DFT results

NiNbP2 (P6_3/mmc) by PET-OMat-S (machine-learned potential) (remark: without LO-TO splitting) => highest optical phonon frequency at Γ 360 cm^-1
Y3Sc2InN6 (C2/m) by DFT-PBEsol (remark: without LO-TO splitting) => highest optical phonon frequency at Γ 588 cm^-1
K2TlBr3 (Immm) by DFT-PBEsol (remark: without LO-TO splitting) => highest optical phonon frequency at Γ 121 cm^-1
Fe5Ni6Cu (Cmmm) by DFT-r2SCAN (remark: without LO-TO splitting) => highest optical phonon frequency at Γ 289 cm^-1
RbCdIrCl6 (P312) by MACE-MPA-0+D3(BJ) (machine-learned potential) (remark: without LO-TO splitting) => highest optical phonon frequency at Γ 320 cm^-1
La2AgCu (P4/mmm) by DFT-PBEsol (remark: without LO-TO splitting) => highest optical phonon frequency at Γ 118 cm^-1
La8AgGa2 (C2/m) by DFT-PBEsol (remark: without LO-TO splitting) => highest optical phonon frequency at Γ 144 cm^-1
ScPt3Al2 (P6_3/mmc) by DFT-PBEsol (remark: without LO-TO splitting) => highest optical phonon frequency at Γ 334 cm^-1
Mg2CdZnSe4 (I-42m) by DFT-PBEsol (remark: without LO-TO splitting) => highest optical phonon frequency at Γ 289 cm^-1
Ta5Ni8 (R-3m) by EAM (force field) (remark: without LO-TO splitting) => highest optical phonon frequency at Γ 366 cm^-1
CsRhSe2 (P-3m1) by vdW-DF2 (remark: without LO-TO splitting) => highest optical phonon frequency at Γ 198 cm^-1
In2Al3Sb5 (Imm2) by PET-MAD-S 1.6 (machine-learned potential) (remark: without LO-TO splitting) => highest optical phonon frequency at Γ 316 cm^-1
WCoPt (Imm2) by DFT-PBEsol (remark: without LO-TO splitting) => highest optical phonon frequency at Γ 233 cm^-1
SrIrSi (P2_13) by PET-MAD-S 1.6 (machine-learned potential) (remark: without LO-TO splitting) => highest optical phonon frequency at Γ 416 cm^-1
silver indium diselenide (P3m1) by DFT-PBEsol (remark: without LO-TO splitting) => highest optical phonon frequency at Γ 213 cm^-1; vs measured: AgInSe2 (I-42d): highest zone-centre phonon 219 cm⁻¹ (single crystal, polarised far-infrared reflectivity at room temperature)
LiLa2NbO6 (P21/c) by DFT-PBEsol (remark: without LO-TO splitting) => highest optical phonon frequency at Γ 706 cm^-1
HfMn2P2 (I4/mmm) by PET-OMat-S (machine-learned potential) (remark: without LO-TO splitting) => highest optical phonon frequency at Γ 452 cm^-1
GaB3N3P (P3m1) by PET-OMAD-S (machine-learned potential) (remark: without LO-TO splitting) => highest optical phonon frequency at Γ 1048 cm^-1
B2NP (Pmn2_1) by PET-MAD-S 1.6 (machine-learned potential) (remark: without LO-TO splitting) => highest optical phonon frequency at Γ 1025 cm^-1
La3Ni7Cu2 (C2/m) by DFT-PBEsol (remark: doubtful: it relaxed to a cell whose proportions differ from the given one's by over 8%; without LO-TO splitting) => highest optical phonon frequency at Γ 272 cm^-1
KHg2AlS4 (I222) by DFT-PBEsol (remark: without LO-TO splitting) => highest optical phonon frequency at Γ 429 cm^-1
SrPtZn (P4/nmm) by PET-MAD-S 1.6 (machine-learned potential) (remark: without LO-TO splitting) => highest optical phonon frequency at Γ 174 cm^-1
NbRuAu (Cmcm) by DFT-PBEsol (remark: without LO-TO splitting) => highest optical phonon frequency at Γ 226 cm^-1
KRhTe2 (R3m) by DFT-PBEsol (remark: without LO-TO splitting) => highest optical phonon frequency at Γ 203 cm^-1
TiNiGe half-Heusler by MACE-MPA-0 (machine-learned potential) (remark: without LO-TO splitting) => highest optical phonon frequency at Γ 230 cm^-1
Ir2CoAl4 (R-3m) by DFT-PBEsol (remark: without LO-TO splitting) => highest optical phonon frequency at Γ 368 cm^-1
YScSb2 (Pmmn) by DFT-PBEsol (remark: without LO-TO splitting) => highest optical phonon frequency at Γ 219 cm^-1
Pt3Zn2 (R-3m) by DFT-PBEsol (remark: without LO-TO splitting) => highest optical phonon frequency at Γ 240 cm^-1
Hf2Ta2C3 (R3m) by DFT-PBEsol (remark: without LO-TO splitting) => highest optical phonon frequency at Γ 686 cm^-1
Rh4CoAl5 (P4/mmm) by DFT-PBEsol (remark: without LO-TO splitting) => highest optical phonon frequency at Γ 421 cm^-1
Hf2NiSi2 (P4/mbm) by DFT-PBEsol (remark: without LO-TO splitting) => highest optical phonon frequency at Γ 454 cm^-1
CaRh2GeP (I4mm) by DFT-PBEsol (remark: without LO-TO splitting) => highest optical phonon frequency at Γ 370 cm^-1